DFT results

Ho2Co2Pb in P4/mbm was studied in DFT-PBE, where its average volume per atom equals 20.3 Å³ per atom.
Within Stillinger-Weber (force field), cadmium(II) sulfide in P63mc (in the CdSe lattice) (remark: without LO-TO splitting) is found to have a highest phonon wavenumber at q = 0 (without LO–TO splitting) of 349 cm⁻¹. As measured, CdS (F-43m) has a highest zone-centre phonon of 246 cm⁻¹ (film, 4.1 nm, 100 K, in situ resonant Raman).
CsKF2 in P4/mmm was studied in mBJ, where its electron band mass equals 0.75 m0.
Within DFT (LDA), ScBiAl2O6 in I-42m (at 5 GPa) is found to have a computed minimum direct energy gap of 2.707 eV.
Na3AgH4O4 in Cm (-1.5% strain applied along the [010] axis) was studied in HSE06@PBE, where its computed band gap E_g equals 2.77 eV.
HfZr3Mo2N6 in P-3m1 was studied in WC, where its DOS within ~0.4 eV of E_F equals 0.420 states/eV per atom.
LaLuTi2O6 in P4/mmm was studied in DFT-PBE, where its DOS within ~0.2 eV of E_F equals 0.416 states/eV per atom.
Within GW (G0W0 from PBEsol), wurtzite SiGe in P63mc is found to have a computed band gap E_g of 0.88 eV. In the lab, Si0.5Ge0.5 (alloy, amorphous) shows an optical gap of 1.45 eV (film, hydrogenated a-Si,Ge:H, about 50 at.% Ge, glow discharge, Tauc plot).
Within DFT-PBE, KLaCrO4 in Cmmm ((001)-layered antiferromagnetic order) (remark: doubtful) is found to have a DOS within ~0.4 eV of E_F of 0.405 states/eV per atom and a spin polarization near E_F of 4.47 %.
Within DFT-PBEsol, Li2PbSi in P63/mmc is found to have an average volume per atom of 21.7 Å³ per atom.
LaScTa2O8 in Cm was studied in MACE-MPA-0 (machine-learned potential), where its E_form equals -3.33 eV/atom.
Ca3Ti2VO9 in Cmcm was studied in PBE+U, where its largest local magnetic moment (spin contribution) equals 0.970 μ_B.
Within DFT-PBE, ordered In0.5Ga1.5O3 in Cm (remark: doubtful) is found to have a harmonic average of the effective mass of holes over crystal directions of 3.617 m0.
CsCl-type cobalt monoaluminide was studied in DFT (LDA), where its DOS within ~0.2 eV of E_F equals 0.382 states/eV per atom, its mean Fermi velocity ⟨v_F⟩ equals 3.069 10⁵ m/s, its Hill shear modulus equals 125.8 GPa, its Young's modulus E in the Hill approximation equals 314.7 GPa, its stiffness matrix element C11 equals 326.6 GPa and its stiffness matrix element C12 equals 152.5 GPa. In experiments on CoAl (Pm-3m), the Young's modulus is 294 GPa (B2).
Within DFT-PBEsol, ordered Hf0.5Zr0.5N in P4/mmm (in the HfTiN2 lattice) is found to have an average nearest-neighbor distance of 2.181 angstrom and an average of the 6 shortest interatomic distances from the Zr site of 2.186 angstrom.
3C-carborundum in F-43m was studied in DFT (LDA), where its harmonic average of the effective mass of holes over crystal directions equals 0.500 m0. Experiment gives SiC (F-43m) a hole mass of 0.45 m_e (3C).
Within r²SCAN+D3(BJ), NaCu3O2 in R-3m is found to have a computed minimum direct energy gap of 1.541 eV.
A nanosheet of CrAsS4 was studied in DFT-PBE (remark: not the ground state), where its computed band gap E_g equals 0.34 eV.
ordered InP0.5As0.5 in P3m1 (+2% isotropic strain within the (0001) plane) was studied in TPSS (remark: doubtful: the gap is so narrow that the bands may be crossed or inverted), where its computed band gap E_g equals 0.07 eV.
Within DFT-PBE, Ag3Pt3Si2 in Pmmm is found to have a DOS within ~0.2 eV of E_F of 0.518 states/eV per atom.
4H-germanium (+1.5% isotropic strain within the (0001) plane) was studied in DFT-PBEsol, where its perpendicular strain ε_⊥ along the (0001) normal equals -0.585 %.
Within rVV10, Ta2VC3 in Immm (+1.2% isotropic strain within the (100) plane) is found to have a DOS within ~0.2 eV of E_F of 0.443 states/eV per atom.
Within DFT-r2SCAN, cesium thallium trichloride in Fm-3m (+1% strain applied along the [111] axis) is found to have a computed minimum direct energy gap of 1.820 eV.
MoCoNiSi3 in R3m (+1.6% isotropic strain within the (0001) plane) was studied in DFT-PBEsol, where its DOS within ~0.2 eV of E_F equals 0.760 states/eV per atom, its energy relative to the unstrained structure equals 6.564 meV per atom and its average in-plane normal stress (+ tensile, − compressive) equals 4.566 GPa.